First-principles data

Task: estimate the r2SCAN result for MoW2 (Cmme, orthorhombic) (at the lattice parameters of TaW2).
Answer: near-Fermi-level density of states (DOS, window half-width ≈ 0.2 eV) 0.473 states/eV per atom, free-carrier plasma energy averaged over all directions 7.166 eV and directionally averaged resistivity–mean free path product 8.619 10⁻¹⁶ Ω m²

Task: estimate the WC result for BaYBS4 (C2/m, monoclinic) (at the lattice parameters of BaBiBS4).
Answer: calculated bandgap 1.73 eV

Task: estimate the PET-OMAD-S (machine-learned potential) result for RbGaTe2 (I4/mcm, tetragonal).
Answer: bulk modulus K 20 GPa

Task: estimate the rigid-ion Morse (force field) result for GdCuO2 (P63/mmc, hexagonal) (under 3 GPa pressure) (remark: doubtful: it relaxed to a cell whose proportions differ from the given one's by over 8%).
Answer: lowest optical-branch frequency at the BZ center (negative for an imaginary mode) -28.52 1/cm

Task: estimate the PBEsol result for ordered Cd0.75Zn0.25Se (Amm2, orthorhombic) (remark: without LO-TO splitting).
Answer: highest Γ-point phonon frequency 195 1/cm

Measurements on MoTe2 (P63/mmc) find a highest zone-centre phonon of 290 cm⁻¹ (micro-Raman).
Task: estimate the vdW-DF-cx result for hexagonal molybdenum ditelluride (remark: without LO-TO splitting).
Answer: highest Γ-point phonon frequency 292 1/cm

Task: estimate the TM result for ordered Sn0.6Si0.4 (R-3m, rhombohedral) (remark: doubtful: it includes the strain energy of another functional's geometry).
Answer: heat of formation 0.13 eV per atom

Q: What does r²SCAN0 give for KLi2VO4 (I-42m, tetragonal)?
A: The volume is 12.3 Å3/atom.

When CuInS2 (I-42d) is measured, the band gap is 1.5 eV (optical absorption and thermoreflectance).
Task: estimate the B1WC result for chalcopyrite CuInS2 (I-42d).
Answer: calculated bandgap 1.08 eV

Task: estimate the r2SCAN result for W2AlC (P63/mmc).
Answer: heat of formation 0.01 eV per atom

Task: estimate the PBEsol result for Nb2Co2GaSb (I-42d, tetragonal).
Answer: C33 318.3 GPa, C44 84.17 GPa, ν_VRH 0.281, v_L (polycrystal) 5.971 km s⁻¹, shear sound speed (polycrystalline) 3.295 km s⁻¹ and Debye temperature (elastic) 433.0 K

Q: What does MACE-MPA-0 (machine-learned potential) give for In3GaAlAs5 (Cm, monoclinic)?
A: The bulk modulus K is 58 GPa.

Q: What does r²SCANh give for Y2W2O9 (P-1, triclinic) (at the lattice parameters of La2W2O9)?
A: The calculated lowest direct band-gap energy E_dir is 4.232 eV.

Task: estimate the HSE06 result for CaPdAl6 (P4/mmm, tetragonal) (under biaxial strain of -2.4% in the (001) plane).
Answer: calculated bandgap 0.00 eV

Q: What does r2SCAN give for In2MnZnF6 (Fm-3m, cubic) (under biaxial strain of +2% in the (110) plane)?
A: The lowest optical-branch frequency at the BZ center (negative for an imaginary mode) is -46.16 1/cm.

Experimentally, unstrained VPt3 (I4/mmm) has a saturation moment per atom of 0.025 μB (4.2 K, high-field magnetization to 150 kOe).
Task: estimate the r2SCAN result for D022 VPt3 (I4/mmm) (+1% biaxial strain in the (100) plane).
Answer: magnetization M 0.26 μB per atom

Task: estimate the PBEsol result for IrNi5 (Cmmm, orthorhombic).
Answer: bulk modulus K 242 GPa

Q: What does PBEsol give for ZrGa2Ge (I4/mmm, tetragonal)?
A: The heat of formation is -0.49 eV per atom.

Task: estimate the MACE-MPA-0 (machine-learned potential) result for YSc2In3S6 (C2/m).
Answer: maximum zone-centre vibrational frequency of the computational cell 305.3 1/cm

Experiment gives unstrained LuNi2B2C (I4/mmm) a resistivity of 47 μΩ cm (single crystal, 300 K).
Task: estimate the r2SCAN result for lutetium nickel borocarbide (I4/mmm, tetragonal) (+1.5% [001] uniaxial strain).
Answer: intrinsic resistivity at 300 K 46.5 μΩ-cm

Measurements on Bi2O3 (monoclinic alpha, P21/c) find a = 5.849, b = 8.166, c = 7.51 Å (P21/c setting, on the paper's own axes). Measurements on Bi2O3 (α (bismite), P21/c) at ambient pressure find a density of 9.371 g/cm³ (298 K, X-ray density).
Task: estimate the r2SCAN result for monoclinic bismuth oxide (under 15 GPa pressure).
Answer: unit cell dimension a 5.821 Å, b 7.421 Å, unit-cell edge length c 7.146 Å, density 10.86 g/cm3, average nearest-neighbor distance ⟨d_NN⟩ 2.163 Å and shortest O nearest-neighbour distance 2.149 Å

Task: estimate the r2SCAN result for BaNiSe3 (P63/mmc, hexagonal).
Answer: density 5.838 g/cm3, average nearest-neighbor distance ⟨d_NN⟩ 2.619 Å, unit cell dimension a 6.831 Å, unit-cell edge length c 6.095 Å and average Se-site bond length (2 nearest neighbors) 2.419 Å

Task: estimate the PBEsol result for SnSi6C (P3m1) (at 10 GPa).
Answer: near-Fermi-level density of states (DOS, window half-width ≈ 0.2 eV) 0.213 states/eV per atom

Task: estimate the TM result for MgIr2In (Fm-3m, cubic).
Answer: near-Fermi-level density of states (DOS, window half-width ≈ 0.2 eV) 0.279 states/eV per atom and Fermi-surface average of v_F 9.139 10⁵ m/s

Q: What does HSEsol give for In2NiCu (P4/mmm, tetragonal)?
A: The near-Fermi-level density of states (DOS, window half-width ≈ 0.2 eV) is 0.201 states/eV per atom and the Fermi-surface average of v_F is 11.72 10⁵ m/s.

Q: What does LDA give for CdSn3Se4 (P4/mmm, tetragonal) ([100]–[001] shear strain: +4.5%)?
A: The near-Fermi-level density of states (DOS, window half-width ≈ 0.2 eV) is 0.120 states/eV per atom.

Q: What does HSE12s give for TiCuGaAl (Pmmm, orthorhombic) (at the lattice parameters of HfCuGaAl) (remark: without LO-TO splitting)?
A: The highest Γ-point phonon frequency is 300 1/cm.

Task: estimate the SCAN+rVV10 result for Au2AgZn (Cmmm, orthorhombic).
Answer: near-Fermi-level density of states (DOS, window half-width ≈ 0.2 eV) 0.279 states/eV per atom and Fermi-surface average of v_F 9.841 10⁵ m/s

Q: What does rVV10 give for HfZr3SSe7 (P3m1)?
A: The calculated bandgap is 0.33 eV.

Task: estimate the HSE06 result for ZrCuIn (P63mc, hexagonal).
Answer: near-Fermi-level density of states (DOS, window half-width ≈ 0.2 eV) 0.208 states/eV per atom, Hill-averaged shear modulus G_H 66.55 GPa, Young's modulus (Voigt–Reuss–Hill average) 165.3 GPa, C11 197.0 GPa, C12 78.09 GPa and C13 64.08 GPa

Q: What does PBEsol give for Fr6H2BrCl3 (Cm, monoclinic) (under biaxial strain of +3% in the (100) plane)?
A: The strain energy per atom is 3.145 meV/atom and the mean in-plane stress σ_∥ (positive = tensile) is 0.403 GPa.

Task: estimate the B1WC result for TiNH (F-43m, cubic) (remark: without LO-TO splitting).
Answer: highest Γ-point phonon frequency 1152 1/cm